Calculated properties

Compound & Space group & Case & Functional & Remark & Result & expt. \\
\hline
La$_2$CoAlO$_6$ & P4/mmm & - & r²SCAN & - & net magnetization 0.20 μB/atom & - \\
ScGaN$_2$ & R-3m & - & GGA-PBEsol & - & volume per atom 10.3 A^3/atom & - \\
La$_2$ScAlO$_6$ & C2/m & under biaxial strain of +1.5% in the (100) plane & r²SCAN & - & effective mass of electrons 0.91 m_0 & - \\
Cu$_3$In$_5$ & Pm & under biaxial strain of -1.5% in the (001) plane & GGA-PBEsol & - & a 5.806 Å; b lattice parameter 3.279 Å; unit cell dimension c 8.287 Å; density 8.147 g/cm3; mean nearest-neighbour distance 2.613 Å; d$_{min}$(Cu–first shell) 2.498 Å & - \\
CaCl2-type calcium bromide & - & under biaxial strain of -1.2% in the (100) plane & MACE-MPA-0 (machine-learned potential) & without LO-TO splitting & highest phonon wavenumber at q = 0 (without LO–TO splitting) 201 1/cm & - \\
Zr3Hf3N8 & Imm2 & - & PET-MAD-S 1.6 (machine-learned potential) & - & formation energy from the elements -1.89 eV atom⁻¹ & - \\
InGa3S4 & P3m1 & -1% biaxial strain in the (0001) plane & HSE06@PBE & - & theoretical band gap 2.25 eV & - \\
chalcopyrite cadmium silicon arsenide & I-42d & under biaxial strain of +3% in the (001) plane & PBE+D3(BJ) & without LO-TO splitting & highest phonon wavenumber at q = 0 (without LO–TO splitting) 381 1/cm & - \\
lead tetrafluoride & I4/mmm & pressure: 2 GPa & PBEsol+D3(BJ) & - & volume per atom 13.4 A^3/atom & PbF4 (I4/mmm) at ambient pressure: volume 14.48 Å³/atom (diffraction) \\
phosphorus pentachloride & P2$_1$/c & - & PBE+D3(BJ) & doubtful & reciprocal of the direction-averaged inverse hole effective mass 3.708 m_0 & - \\
Hf$_3$TiSe$_8$ & - & 2D sheet, uniaxial strain of +1% in the sheet plane, transverse to the shortest primitive vector, no Poisson relaxation & rev-vdW-DF2 & - & electron affinity 5.38 eV & - \\
BaPbHfZrO6 & Pmmm & +2% uniaxial strain along [010] & GGA-PBE & - & theoretical band gap 3.38 eV & - \\
IrNi2Cu2Al5 & Cm & +2% biaxial strain in the (001) plane & PET-OMat-S (machine-learned potential) & - & volume per atom 14.2 A^3/atom & - \\
delafossite silver aluminate & R-3m & - & PBEsol+U+D3 & doubtful & reciprocal of the direction-averaged inverse hole effective mass 0.985 m_0 & - \\
Ge$_2$Sb$_2$S$_5$ & - & 2D sheet, in the Ge$_2$Al$_2$S$_5$ lattice & GGA-PBEsol & - & DOS within ~0.2 eV of E$_F$ 0.100 states/eV per atom & - \\
Si$_3$Ge$_3$N$_8$ & Pm & under biaxial strain of -2.25% in the (001) plane & PBEsol+D3(BJ) & doubtful: it includes the strain energy of another functional's geometry & E$_{strained}$ − E$_{unstrained}$ 15.73 meV/atom & - \\
Zn$_2$SSe & P3m1 & under biaxial strain of -1% in the (0001) plane & r²SCAN & - & lowest zone-centre optic mode frequency (negative when imaginary) 62.59 1/cm & - \\
Bi$_5$SbSe$_4$Te$_5$ & Cm & - & PBE+D3 & doubtful: it includes the strain energy of another functional's geometry & formation energy from the elements -0.29 eV atom⁻¹ & - \\
LuLaTe$_6$ & Amm2 & +2.4% [100] uniaxial strain, lateral dimensions fixed & PBE+D3(BJ) & - & DOS within ~0.2 eV of E$_F$ 0.273 states/eV per atom; E$_{strained}$ − E$_{unstrained}$ 4.968 meV/atom; uniaxial tensile stress (negative in compression) 2.188 GPa & - \\
NaLiTaNbO$_6$ & R3 & - & SevenNet-0 (machine-learned potential) & - & formation energy from the elements -2.58 eV atom⁻¹ & - \\
InGaAl2AsSb3 & Pm & uniaxial [010] strain of +2%, laterally clamped & r²SCAN & - & E$_{strained}$ − E$_{unstrained}$ 3.473 meV/atom; uniaxial tensile stress (negative in compression) 1.911 GPa & - \\
WTa2 & I4/mmm & - & GGA-PBE & - & volume per atom 17.4 A^3/atom & - \\
CuCd$_2$GaS$_4$ & I-42m & - & PET-MAD-S 1.6 (machine-learned potential) & - & modulus of rigidity (Hill average) 22.23 GPa; aggregate Young's modulus Y (VRH) 60.12 GPa; elastic stiffness constant C$_{11}$ 82.78 GPa; elastic stiffness constant C$_{12}$ 56.49 GPa; elastic stiffness constant C$_{13}$ 60.70 GPa; elastic stiffness constant C$_{33}$ 90.90 GPa & - \\
Co$_2$PdNiGe$_4$ & Pm & - & GGA-PBE & - & DOS within ~0.2 eV of E$_F$ 0.427 states/eV per atom & - \\